At the optB88-vdW level, RuPt (P6̄m2) (-3% biaxial strain in the (11-20) plane) shows a volume of 14.6 Å³ per atom.
At the rev-vdW-DF2 level, Sn₂Ge₂SSe₃ (Pm) (+1.6% biaxial strain in the (001) plane) shows a volume of 25.4 Å³ per atom.
At the SevenNet-0 (machine-learned potential) level, TlIn3N4 (P3m1) shows a volume of 16.6 Å³ per atom.
At the MACE-MPA-0 (machine-learned potential) level, Mn₂Fe₃Pt₄Ni₃ (Amm2) (-1.5% uniaxial strain along [001]) shows a volume of 13.3 Å³ per atom.
At the CHGNet 0.3.0 (machine-learned potential) level, TaNbAl₆ (C2/m) (+0.8% uniaxial strain along [001]) shows a volume of 16.0 Å³ per atom.
At the PET-MAD-S 1.6+D3(BJ) (machine-learned potential) level, Ga₄Se₃S (P3m1) shows a volume of 23.6 Å³ per atom.
At the MACE-MPA-0 (machine-learned potential) level, LaRhGe₃ (I4mm) (-2.4% biaxial strain in the (110) plane) shows a volume of 19.8 Å³ per atom.
At the MACE-MPA-0 (machine-learned potential) level, Fe₃RhCo₂ (Pmma) (-0.8% uniaxial strain along [001]) shows a volume of 12.4 Å³ per atom.
According to PBEsol, MgTiB₄ (Pmmm) has a volume of 8.8 Å³ per atom.
At the LDA level, Ga₃P₂Sb (P3m1) shows a volume of 22.2 Å³ per atom.
As measured, unstrained Co3S4 (Fd-3m) has a volume of 14.91 Å³/atom (diffraction). At the PBE level, Co3S4 (Fd-3m) (+0.75% biaxial strain in the (110) plane) shows a volume of 14.4 Å³ per atom.
At the PET-OMat-S (machine-learned potential) level, FePtPdNi (Pmmm) (+2% uniaxial strain along [001]) shows a volume of 13.7 Å³ per atom.
At the PET-OMat-S (machine-learned potential) level, RhCo₄ (R3̄m) shows a volume of 11.7 Å³ per atom.
According to PBEsol, NaBiS₂ (I4₁/amd) (+1% biaxial strain in the (001) plane) has a volume of 23.3 Å³ per atom.
Measurements on Ti4FeS8 (C2/m) at ambient pressure find a volume of 17.82 Å³/atom (diffraction). At the PBEsol level, Ti₄FeS₈ (C2/m) (at 2.5 GPa) shows a volume of 15.6 Å³ per atom.
At the PBE level, Sc₃V₃Bi₂ (Amm2) (at 1 GPa) (remark: doubtful) shows a volume of 19.7 Å³ per atom.
According to PBE+D3(BJ), Mg₂SnGeO₆ (R3) (+2% biaxial strain in the (11-20) plane) has a volume of 11.0 Å³ per atom.
Measurements on Ta2O5 (Pmmm) find a volume of 12.73 Å³/atom (diffraction). According to revPBE, Ta₂O₅ (Cmmm) has a volume of 14.3 Å³ per atom.
According to PET-OMAD-S (machine-learned potential), Ca2GaPb (Amm2) has a volume of 28.2 Å³ per atom.
At the SevenNet-0+D3(BJ) (machine-learned potential) level, PbBi₂ZrO₆ (R3) (R3 order with 100% unlike pairs) shows a volume of 15.7 Å³ per atom.
According to PET-OMat-S (machine-learned potential), Co4SiGe3 (R3) (+3% biaxial strain in the (0001) plane) has a volume of 12.6 Å³ per atom.
At the SevenNet-0 (machine-learned potential) level, LiSbZr₂O₆ (P4/mmm) shows a volume of 14.0 Å³ per atom.
At the WC level, TaNbP₂ (Cm) shows a volume of 15.6 Å³ per atom.
According to PBE, SiGe (Cm) has a volume of 22.1 Å³ per atom.